Simulation summary

intermetallic PtTl2 in I4/mcm, no. 140 | DFT-PBE | mean atomic volume: 23.4 Å³ per atom [measured: volume 21.58 Å³/atom (diffraction)]